First-principles data

## rhombohedral ZnAlPTe (R3m, #160)
PET-OMat-S (machine-learned potential) results
formation energy: -0.46 eV/atom

## hexagonal ThTlInF6 (P-6, #174)
DFT (PBEsol) results
formation energy: -3.03 eV/atom

## tetragonal ordered Sc0.25Ga0.5Al0.25N (I-4, #82)
MACE-MPA-0 (machine-learned potential) results
formation energy: -0.98 eV/atom

## In3Ga2N4As (R3m)
DFT (r2SCAN) results
formation energy: -0.15 eV/atom

## Li4PbSb2 (R-3m)
SCAN+rVV10 results
remark: doubtful: the cell isn't fully relaxed
formation energy: -0.52 eV/atom

## Sn11C (P3m1)
hybrid DFT (HSE06) results
formation energy: 0.38 eV/atom

## tetragonal BaLaV2O5 (P4/mmm, #123)
MS1 results
remark: doubtful: it includes the strain energy of another functional's geometry
formation energy: -2.83 eV/atom

## rhombohedral TiCrC2 (R3m, #160)
DFT (PBEsol) results
formation energy: -0.46 eV/atom

## cubic TiV3CN3 (Pm-3m, #221)
DFT (PBEsol) results
formation energy: -1.20 eV/atom

## Li3Ba2SrP3 (R32)
GAM results
formation energy: -0.47 eV/atom

## tetragonal TlAlF4 (P4/mmm, #123)
DFT (r2SCAN) results
formation energy: -3.26 eV/atom

## tetragonal V3Se2 (I4/mmm, #139)
r2SCAN+D3(BJ) results
formation energy: -0.61 eV/atom

## orthorhombic ZnSnS2 (Pmc21, #26)
DFT (LDA) results
remark: doubtful: it includes the strain energy of another functional's geometry
formation energy: -0.49 eV/atom

## triclinic MgZnCdO3 (P1, #1)
MACE-MPA-0+D3(BJ) (machine-learned potential) results
formation energy: -1.84 eV/atom

## monoclinic AuAg3In2 (Pm, #6)
hybrid DFT (HSE06) results
formation energy: -0.08 eV/atom

## rock-salt GaAs (Fm-3m, #225)
DFT (LDA) results
formation energy: -0.06 eV/atom
measured: GaAs (F-43m): formation enthalpy = -17 kcal/mol (298 K)

## monoclinic ordered P2Se0.25S0.75 (Cm, #8)
rVV10 results
formation energy: -0.06 eV/atom

## tetragonal ZrZn2Ge (I4/mmm, #139)
MS-PBEl results
formation energy: -0.35 eV/atom

## orthorhombic V5Pt (Cmmm, #65)
optB88-vdW results
formation energy: -0.30 eV/atom

## orthorhombic Ta2TiNi6Al3 (Immm, #71)
DFT (r2SCAN) results
formation energy: -0.53 eV/atom

## orthorhombic HfSnS4 (Cmmm, #65)
DFT (r2SCAN) results
formation energy: -1.03 eV/atom

## trigonal YTlGeBr6 (P312, #149)
mBEEF results
formation energy: -1.46 eV/atom

## tetragonal TiWGe (P4/nmm, #129)
hybrid DFT (HSE06) results
formation energy: -0.01 eV/atom

## beta′-TiCu4
PET-MAD-S 1.6 (machine-learned potential) results
formation energy: -0.09 eV/atom
measured: TiCu4 (Pnma): formation enthalpy = -27.65 kJ/mol (calorimetry)